Within DFT-r2SCAN, ZrZn6 (Fm-3m) is found to have an average volume per atom of 18 Å3/atom. NbVFe (Imma) (-1.2% biaxial strain in the (010) plane) was studied in DFT-r2SCAN, where its average volume per atom equals 14 Å3/atom. Within CHGNet 0.3.0 (machine-learned potential), Al4N2PAs (I-4) is found to have an average volume per atom of 16 Å3/atom. Within r2SCAN+D3(BJ), Pd7Cd (Fm-3m) (-1.2% uniaxial strain along [110]) is found to have an average volume per atom of 15 Å3/atom. Within PET-OMat-S (machine-learned potential), NiCu2Sn4 (C2/m) (-1% uniaxial strain along [001]) is found to have an average volume per atom of 19 Å3/atom. ScAl3 (R-3m) was studied in CHGNet 0.3.0 (machine-learned potential), where its average volume per atom equals 17 Å3/atom. Within LAK, Li2SiSe3 (Imm2) is found to have an average volume per atom of 23 Å3/atom. Within DFT-PBEsol, GaAl2N3 (I4/mmm) (-0.8% biaxial strain in the (001) plane) is found to have an average volume per atom of 9 Å3/atom. Al6Si5 (R-3c) was studied in WC, where its average volume per atom equals 19 Å3/atom. Within MACE-MPA-0 (machine-learned potential), Pt2CoAl (P4/mmm) is found to have an average volume per atom of 14 Å3/atom. Within DFT-HSE06, Zr2AgAl (P4/mmm) (+1% uniaxial strain along [110]) is found to have an average volume per atom of 19 Å3/atom. Within SG4, TaNbCo3Cu (R3m) is found to have an average volume per atom of 12 Å3/atom. AgGaSe2 (Pmn21) was studied in DFT-PBEsol, where its average volume per atom equals 25 Å3/atom. Measurements on AgGaSe2 (I-42d) find a volume of 24.42 Å³/atom (diffraction). Within DFT-HSE06, Pt2Cu2InSn (I4mm) is found to have an average volume per atom of 17 Å3/atom. Within PET-MAD-S 1.6 (machine-learned potential), ordered AlP0.4As0.4Sb0.2 (R3m) is found to have an average volume per atom of 23 Å3/atom. Within DFT-HSE06, MgLa2TiO6 (R-3) is found to have an average volume per atom of 12 Å3/atom. Experimentally, MgLa2TiO6 (P21/c) has a volume of 12.10 Å³/atom (diffraction). Within HISS, In2Ga2BAs5 (I-4m2) is found to have an average volume per atom of 22 Å3/atom. MgPb2S3 (P3m1) was studied in DFT-r2SCAN, where its average volume per atom equals 30 Å3/atom. Within DFT (LDA), Cs2PbF6 (P-3m1) (at 4.5 GPa) is found to have an average volume per atom of 16 Å3/atom. Rh (I4/mmm) was studied in DFT (LDA), where its average volume per atom equals 14 Å3/atom. Experimentally, Rh (Fm-3m) has a volume of 13.75 Å³/atom (diffraction). Ba2Li3Ge (R-3m) was studied in PET-MAD-S 1.6 (machine-learned potential) (remark: doubtful: it relaxed to a cell whose proportions differ from the given one's by over 8%), where its average volume per atom equals 29 Å3/atom. Within HSEsol+SOC, Al4NAs2Sb (I-4) is found to have an average volume per atom of 20 Å3/atom. Within optB88-vdW, KGaGeSe2S2 (C2) is found to have an average volume per atom of 28 Å3/atom. HfTa4 (C2/m) was studied in rev-vdW-DF2, where its average volume per atom equals 19 Å3/atom. CaNiAg (Imma) was studied in DFT-PBEsol, where its average volume per atom equals 18 Å3/atom. Mg2ZrN2 (P-3m1) was studied in rSCAN, where its average volume per atom equals 14 Å3/atom. Within DFT-HSE06, TiZnGe (P-6m2) (remark: doubtful: it relaxed to a cell whose proportions differ from the given one's by over 8%) is found to have an average volume per atom of 15 Å3/atom. Within Stillinger-Weber (force field), Hg7Se6Te (R3m) (at 1 GPa) is found to have an average volume per atom of 28 Å3/atom. Ti8LiPtCu2 (C2/m) was studied in BEEF-vdW, where its average volume per atom equals 16 Å3/atom. ordered PtGeTe0.75S0.25 (R3) was studied in DFT-r2SCAN, where its average volume per atom equals 20 Å3/atom. Within DFT-HSE06, Sn4PbGeSi2 (I-4) is found to have an average volume per atom of 30 Å3/atom. Within r2SCAN+rVV10, ScZrTaO6 (P4_2nm) (-2.4% biaxial strain in the (001) plane) is found to have an average volume per atom of 12 Å3/atom.